Calculated properties

HSE run on SrZn2N2 [C2/m] finished: computed smallest direct band-gap energy E_g,dir = 1.64 eV, bandgap calculated with spin–orbit coupling (SOC) = 1.64 eV; vs lab value: SrZn2N2 (P-3m1): band gap = 1.6 eV (powder)
HSE run on ZnGeF₆ [Fm3̄m, no. 225] finished: computed smallest direct band-gap energy E_g,dir = 6.94 eV, bandgap calculated with spin–orbit coupling (SOC) = 6.93 eV
HSE run on Cu₃ZnV₄O₁₄ [P1, no. 1] finished: computed smallest direct band-gap energy E_g,dir = 3.65 eV
HSE run on Fr₂LiCrF₆ [P3̄m1, no. 164] finished: computed smallest direct band-gap energy E_g,dir = 6.03 eV, bandgap calculated with spin–orbit coupling (SOC) = 5.98 eV
HSE run on 21R-SiC [R3m, no. 160] finished: computed smallest direct band-gap energy E_g,dir = 3.95 eV, bandgap calculated with spin–orbit coupling (SOC) = 2.73 eV; vs lab value: band gap = 2.86 eV (21R, 4.2 K, indirect, exciton gap (exciton binding energy not added)); SiC (3C, F-43m): smallest direct gap = 6.0 eV (298 K)
r2SCAN+rVV10 run on AlSbSeCl4 [I-4] finished: computed smallest direct band-gap energy E_g,dir = 2.69 eV, bandgap calculated with spin–orbit coupling (SOC) = 2.32 eV
HSE run on NaGaI₂ [P4/mmm, no. 123] finished: computed smallest direct band-gap energy E_g,dir = 1.86 eV, bandgap calculated with spin–orbit coupling (SOC) = 1.81 eV, computed smallest same-k valence-to-conduction gap with SOC = 1.81 eV
HSE run on CaEuNBr [R3m, no. 160] finished: computed smallest direct band-gap energy E_g,dir = 1.52 eV
r2SCAN+rVV10 run on C₁₅H₁₀BBrF₂N₂ [P1̄, no. 2] finished: computed smallest direct band-gap energy E_g,dir = 1.78 eV
HSE run on SrEuGe2N4 [I-4] finished: computed smallest direct band-gap energy E_g,dir = 2.58 eV
HSE run on Ba₂Rh₃IrO₁₂ [R3m, no. 160] finished: computed smallest direct band-gap energy E_g,dir = 0.53 eV
HSE run on C8H6N6O5 [P-1] finished: computed smallest direct band-gap energy E_g,dir = 3.88 eV, bandgap calculated with spin–orbit coupling (SOC) = 3.83 eV
HSE run on KSrP [Pnma, no. 62] finished: computed smallest direct band-gap energy E_g,dir = 2.28 eV, bandgap calculated with spin–orbit coupling (SOC) = 2.28 eV
r²SCAN run on Al₂O₃ [Pbca, no. 61] finished: computed smallest direct band-gap energy E_g,dir = 6.71 eV; vs lab value: Al2O3 (R-3c): band gap = 8.8 eV
HSE run on zinc blende ZnPo finished: computed smallest direct band-gap energy E_g,dir = 0.54 eV, bandgap calculated with spin–orbit coupling (SOC) = 0.00 eV
HSE run on Ba₂YInSe₅ [Cmc2₁, no. 36] finished: computed smallest direct band-gap energy E_g,dir = 2.04 eV, bandgap calculated with spin–orbit coupling (SOC) = 1.95 eV; vs lab value: band gap = 2.31 eV (powder, diffuse reflectance)
HSE run on Na3VSiO4(BO3) [P21/m] finished: computed smallest direct band-gap energy E_g,dir = 3.20 eV
HSE run on ScV₂O₆ [Cm, no. 8] finished: computed smallest direct band-gap energy E_g,dir = 2.05 eV
HSE run on CaCrB₃O₇ [Cmme, no. 67] finished: computed smallest direct band-gap energy E_g,dir = 4.59 eV
r²SCAN run on Li₃CeNp₂Se₆ [C2/m, no. 12] finished: computed smallest direct band-gap energy E_g,dir = 0.63 eV, bandgap calculated with spin–orbit coupling (SOC) = 0.46 eV
HSE run on C₁₈H₁₂N₂O₄ [P1̄, no. 2] finished: computed smallest direct band-gap energy E_g,dir = 4.24 eV, bandgap calculated with spin–orbit coupling (SOC) = 4.24 eV
r²SCAN run on BaIn₂O₄ [Fd3̄m, no. 227] finished: computed smallest direct band-gap energy E_g,dir = 2.36 eV; vs lab value: BaIn2O4 (monoclinic, P21/c): band gap = 2.8 eV (powder, diffuse reflectance)
HSE run on CaInAlS₄ [Cmcm, no. 63] finished: computed smallest direct band-gap energy E_g,dir = 2.54 eV, bandgap calculated with spin–orbit coupling (SOC) = 2.54 eV
HSE run on Li₂SiF₆ [P321, no. 150] finished: computed smallest direct band-gap energy E_g,dir = 11.03 eV, bandgap calculated with spin–orbit coupling (SOC) = 11.03 eV
HSE run on RbK2Ag3P2 [R-3m] finished: computed smallest direct band-gap energy E_g,dir = 1.70 eV, bandgap calculated with spin–orbit coupling (SOC) = 1.67 eV
HSE run on WS₈Cl₆ [P1̄, no. 2] finished: computed smallest direct band-gap energy E_g,dir = 1.15 eV, bandgap calculated with spin–orbit coupling (SOC) = 1.06 eV, computed smallest same-k valence-to-conduction gap with SOC = 1.06 eV
r²SCAN run on AcAgMo₂O₈ [P3̄m1, no. 164] finished: computed smallest direct band-gap energy E_g,dir = 3.63 eV, bandgap calculated with spin–orbit coupling (SOC) = 3.55 eV
HSE run on C₉H₁₄O₃ [P1̄, no. 2] finished: computed smallest direct band-gap energy E_g,dir = 4.55 eV, bandgap calculated with spin–orbit coupling (SOC) = 4.50 eV
HSE run on SrCrIrO₆ [P312, no. 149] finished: computed smallest direct band-gap energy E_g,dir = 1.74 eV
HSE run on TlFeO₂Br₂ [Pmm2, no. 25] finished: computed smallest direct band-gap energy E_g,dir = 2.64 eV, bandgap calculated with spin–orbit coupling (SOC) = 2.34 eV
HSE run on NaCdVCl₆ [P3̄1c, no. 163] finished: computed smallest direct band-gap energy E_g,dir = 3.01 eV
HSE run on C₁₂H₄₀As₂Mn₃N₈S₈ [P1̄, no. 2] finished: computed smallest direct band-gap energy E_g,dir = 2.52 eV